Crystal & Symmetry & Case & Functional & Remark & Result & experiment \\
\hline
CuPt-ordered AlGaAs$_{2}$ & - & - & LC-ωPBE & - & calculated band gap 6.1 eV & - \\
LuScSe4 & P4/nmm & 2 + 2 superlattice & PET-OMat-S (machine-learned potential) & - & elastic constant C11 124.6 GPa; elastic constant C12 65.82 GPa; elastic constant C13 41.43 GPa; elastic constant C33 135.6 GPa; elastic constant C44 32.95 GPa & - \\
WB$_{4}$ & Immm & - & DFT-PBEsol & - & volume 8 Å³/atom & WB4 (P63/mmc): volume = 7.42 Å³/atom (diffraction) \\
TiAu2 & I4/mmm & - & optPBE-vdW & - & magnetic moment 0.1 μB/atom & - \\
BaSrMg$_{6}$Ag$_{4}$ & Pmma & superlattice with 2/2 periodicity & DFT-PBEsol & - & density of states within about 0.4 eV of the Fermi level 0.536 states/eV per atom & - \\
AlAg & P-6m2 & superlattice with 1/1 periodicity & HISS & - & volume 17 Å³/atom & AlAg (R-3m): volume = 17.18 Å³/atom (diffraction) \\
Cr$_{2}$As & Fm-3m & - & PBEsol+SOC & not the ground state & density of states within about 0.4 eV of the Fermi level 1.304 states/eV per atom; largest spin moment on one atom 1.903 μB; largest orbital moment on one atom, in size 0.008 μB & Cr2As (Cu2Sb type, P4/nmm): ordered moment = 0.4 μB (for Cr, M(I) site) \\
rock salt CdTe & - & - & HSE12s & - & calculated band gap 0.0 eV & CdTe (β, F-43m): band gap = 1.44 eV (300 K) \\
Hf$_{3}$N & R-3c & - & SCAN+rVV10 & - & density of states within about 0.4 eV of the Fermi level 0.629 states/eV per atom & - \\
SnSiO$_{4}$ & Cmmm & - & PBE0-1/3 & - & calculated band gap 5.8 eV & - \\
LiCuAl$_{2}$Se$_{4}$ & I-4 & - & DFT-PBEsol & - & volume 22 Å³/atom & - \\
zinc-blende GaN & F-43m & - & DFT-HSE06 & - & calculated band gap 3.1 eV & band gap = 3.3 eV (zincblende, 0 K, direct) \\
Ir$_{2}$Ni$_{3}$ & I4/mmm & - & DFT-PBEsol & - & calculated band gap 0.0 eV & - \\
Zr6FeSe2 & P-62m & - & DFT-HSE06 & - & density of states within about 0.4 eV of the Fermi level 0.476 states/eV per atom & - \\
Ca4LaLuGe2N2 & P4/mmm & 1 + 1 superlattice & SevenNet-0 (machine-learned potential) & - & bulk modulus 67 GPa & - \\
Cs$_{2}$Zn$_{2}$AsP & P-6m2 & superlattice with 1/1 periodicity & PET-OMAD-S (machine-learned potential) & - & shear modulus (Hill average) 23.71 GPa; Young's modulus (Hill average) 57.49 GPa; highest zone-centre vibration of the computed cell 281.7 cm⁻¹; Poisson's ratio (Hill average) 0.212; longitudinal speed of sound in a polycrystal 3.656 km/s; transverse speed of sound in a polycrystal 2.209 km/s & - \\
K$_{2}$TaNbO$_{6}$ & R3m & superlattice with 2/2 periodicity & DFT-PBEsol & - & volume 13 Å³/atom & - \\
Sc$_{2}$CoNiZn$_{2}$ & Pmma & superlattice with 1/1 periodicity & DFT-r2SCAN & - & density 6.347 g/cm³; mean distance to the nearest neighbour 2.599 Å; lattice constant a 5.129 Å; lattice constant b 5.014 Å; lattice constant c 6.883 Å; mean distance from Co to its 12 nearest neighbours 2.704 Å & - \\
rock salt CaO & Fm-3m & - & DFT-HSE06 & - & formation energy -3.0 eV/atom & formation enthalpy = -635.09 kJ/mol (lime, 298 K, calorimetry) \\
NaCuMnTeSe & P3m1 & 2 + 2 superlattice & BEEF-vdW & - & formation energy -0.5 eV/atom & - \\
AgCu$_{3}$Au$_{3}$In & P-6m2 & superlattice with 1/1 periodicity & DFT-PBEsol & - & formation energy 0.0 eV/atom & - \\
fluorite-type PtAl2 & Fm-3m & - & WC & - & volume 17 Å³/atom & volume = 17.20 Å³/atom (diffraction) \\
ScTi$_{3}$P$_{2}$ & I4mm & - & DFT-r2SCAN & - & volume 16 Å³/atom & - \\
Sr$_{2}$Pt$_{4}$SnGeSi$_{2}$ & P-4m2 & superlattice with 1/1 periodicity & DFT-r2SCAN & - & volume 20 Å³/atom & - \\
Fe$_{2}$Co$_{4}$AlGa & P4/nmm & superlattice with 2/2 periodicity & TASK & - & magnetic moment 1.3 μB/atom & - \\
Pt$_{2}$Cu$_{3}$Ag$_{3}$ & R-3m & superlattice with 2/2 periodicity & DFT-r2SCAN & - & density 12.76 g/cm³; mean distance to the nearest neighbour 2.634 Å; lattice constant a 5.546 Å; lattice constant c 26.52 Å; mean distance from Cu to its 12 nearest neighbours 2.702 Å; mean distance from Ag to its 12 nearest neighbours 2.803 Å & - \\
TaNbS$_{4}$ & P-6m2 & superlattice with 1/1 periodicity & OFR2 & - & calculated band gap 0.0 eV & - \\
Th$_{2}$CuAgAsPO$_{2}$ & Pmm2 & superlattice with 1/1 periodicity & DFT-HSE06 & doubtful: it includes the strain energy of another functional's geometry & formation energy -2.1 eV/atom & - \\
Hg$_{3}$ZnSeSTe$_{2}$ & P3m1 & superlattice with 3/3 periodicity & DFT-PBEsol & - & volume 29 Å³/atom & - \\
SnPbO$_{2}$ & P4mm & superlattice with 1/1 periodicity & rev-vdW-DF2 & - & volume 19 Å³/atom & - \\
MgZnC & F-43m & superlattice with 1/1 periodicity & DFT-r2SCAN & - & electron effective mass 0.10 m_e & - \\
Ca$_{2}$In$_{2}$S$_{5}$ & - & two-dimensional crystal, two stacked monolayers, same orientation, sulfur above deeper-lying sulfur & HSE06+D3 & - & calculated smallest direct gap 1.790 eV; binding energy of the two layers 0.197 J/m² & - \\